DFT results

Task: estimate the DFT-PBE result for SnSi3 (P21/m).
Answer: DOS within ~0.4 eV of EF 0.179 states/eV per atom

Q: What does DFT-PBEsol give for arsenic-site phosphorus (P_As) (site 2 of 2) in rhombohedral Sn₄As₃ (#166) (16.7% P substitution)?
A: The DOS within ~0.4 eV of EF is 0.336 states/eV per atom.

Q: What does WC give for a (001)-oriented film of NiCu₄ (roughly 11 Å in thickness, a {311} face of the cubic parent, outermost copper substituted with aluminum)?
A: The DOS within ~0.2 eV of EF is 0.443 states/eV per atom.

Q: What does PBEsol+D3(BJ) give for the (11-20) surface plane of trigonal ZnSiN₂ (#156) (d_slab = 9.1 Å) (remark: doubtful: it includes the strain energy of another functional's geometry)?
A: The surface energy σ is 1.58 J/m².

Q: What does DFT-r2SCAN give for rhombohedral YBiGa₂O₆ (#146)?
A: The theoretical Eg is 3.39 eV.

Task: estimate the DFT-PBEsol result for the (100) surface plane of orthorhombic CrSnO₄ (#65) (d_slab = 13.0 Å).
Answer: maximum local spin moment 2.145 μB

Q: What does DFT-PBEsol give for orthorhombic ScTaGaAl (#25)?
A: The volume per atom is 17.1 Å^3/atom.

Task: estimate the DFT-PBEsol result for a two-dimensional (2D) nanosheet of hexagonal WS₂ (#194) (2 layers thick).
Answer: CBM effective mass 0.59 mₑ

Task: estimate the DFT-HSE06 result for selenium-site antimony (Sb_Se) in 2H-WSSe (1 of 8 replaced).
Answer: theoretical max. energy gap near EF 1.062 eV and theoretical gap between the highest occupied and lowest unoccupied levels 0.000 eV
In experiments on WSSe (P3m1), the optical gap is 1.89 eV (film, 1 layer, 4 K, reflectance contrast and photoluminescence).

Q: What does DFT-PBE give for antimony-site tellurium (Te_Sb) (next to 4 Ga) in orthorhombic Ga₃Al₃P₄Sb₂ (#25) (1 of 4 replaced) (remark: doubtful: it includes the strain energy of another functional's geometry)?
A: The substitution energy is 0.47 eV.

Task: estimate the DFT-r2SCAN result for the neutral gold vacancy (V_Au) in L12 Au₃Ag (32-atom simulation cell, Ag-rich chemical potentials).
Answer: ΔEf 0.55 eV

Q: What does r2SCAN+D3(BJ) give for a two-dimensional (2D) nanosheet of monoclinic Zr₂TiSe₆ (#12) (2 layers thick)?
A: The mean distance to the closest neighbouring atom is 2.617 Å, the vertical distance between the top and bottom atoms is 9.356 Å and the mean layer spacing is 6.144 Å.

Task: estimate the PET-MAD-S 1.6 (machine-learned potential) result for the neutral sulfur vacancy (V_S) in orthorhombic CdHgSSe (#25) (32-atom cell, chemical potentials of the pure elements).
Answer: ΔEf 1.99 eV

Q: What does DFT-PBEsol give for the (110) surface of Si3Ge2C3 (Fmm2) (7.1 Å film)?
A: The surface energy σ is 1.76 J/m².

Q: What does DFT-PBE give for the neutral platinum self-interstitial (Ptᵢ) in tetragonal PtCuAl₄ (#123) (24-atom cell, chemical potentials of the pure elements) (remark: doubtful: it includes the strain energy of another functional's geometry)?
A: The ΔEf is -2.03 eV.

Task: estimate the DFT (LDA) result for orthorhombic PtPd₃Ni₂Si₃ (#38) (remark: doubtful: it includes the strain energy of another functional's geometry).
Answer: formation energy from the elements -0.72 eV per atom

Q: What does DFT-PBEsol give for the (100) surface plane of tetragonal HfCoNiSi₂ (#129) (d_slab = 5.5 Å)?
A: The WF is 4.66 eV.

Task: estimate the DFT-r2SCAN result for a neutral Zn vacancy in CuZnS2 (P-4m2) (32-atom cell).
Answer: DOS within ~0.4 eV of EF 0.636 states/eV per atom

Q: What does WC give for the (110) surface plane of tetragonal CoNiAl₂ (#123) (d_slab = 6.1 Å)?
A: The DOS within ~0.2 eV of EF is 0.643 states/eV per atom and the maximum local spin moment is 0.002 μB.

Q: What does PET-OMat-S (machine-learned potential) give for AgAlSeTe (Cc)?
A: The Hill-averaged shear modulus GH is 16.64 GPa and the Young's modulus (Voigt–Reuss–Hill average) is 44.56 GPa.

Q: What does DFT-PBE give for the (10-10) surface plane of trigonal CoNi₂Si₆ (#164) (d_slab = 13.2 Å) (remark: doubtful)?
A: The DOS within ~0.2 eV of EF is 0.316 states/eV per atom.

Q: What does DFT-PBE give for orthorhombic ScSnSbTe₄ (#22)?
A: The volume per atom is 33.4 Å^3/atom.

Q: What does DFT-r2SCAN give for a two-dimensional (2D) nanosheet of α-MoTe₂ (thickness 1 layer)?
A: The hole effective mass (harmonic mean over directions) is 0.637 mₑ.

Q: What does DFT-PBE give for the (010) surface plane of orthorhombic Ga₄AlP₅ (#44) (d_slab = 9.7 Å)?
A: The mean distance to the closest neighbouring atom is 2.363 Å, the distance between the top and bottom atomic planes of the slab is 8.200 Å and the separation of the closest pair of atoms is 2.342 Å.

Task: estimate the DFT-PBE result for the (11-20) surface plane of O3-NaCoO₂ (#166) (d_slab = 8.8 Å).
Answer: electron affinity 3.16 eV

Task: estimate the B3LYP result for the (110) surface plane of zircon-type CaCrO₄ (d_slab = 13.0 Å) (remark: doubtful).
Answer: theoretical Eg 3.82 eV

Q: What does MACE-MPA-0 (machine-learned potential) give for a neutral Si-on-Ge antisite (site 3 of 4) in Ge2Si5 (Imm2) (28-atom cell, Si-rich)?
A: The ΔEf is -0.03 eV.

Q: What does DFT-r2SCAN give for the (100) surface plane of orthorhombic TiFeB₂ (#31) (d_slab = 6.0 Å) (remark: not the ground state)?
A: The total magnetic moment per atom is 0.38 μB per atom.

Task: estimate the DFT-PBEsol result for cubic GdB₁₂ (#225).
Answer: formation energy from the elements -0.26 eV per atom

Q: What does DFT (LDA) give for the (100) surface plane of tetragonal HfGeO₄ (#119) (d_slab = 7.7 Å)?
A: The electron affinity is 4.52 eV.

Q: What does B3LYP give for trigonal Sn₂Ge₅Si (#156) (remark: doubtful)?
A: The theoretical gap between the highest occupied and lowest unoccupied levels is 0.092 eV.

Task: estimate the DFT-PBEsol result for the (010) surface plane of orthorhombic MoMn (#65) (d_slab = 12.7 Å).
Answer: total magnetic moment per atom 0.66 μB per atom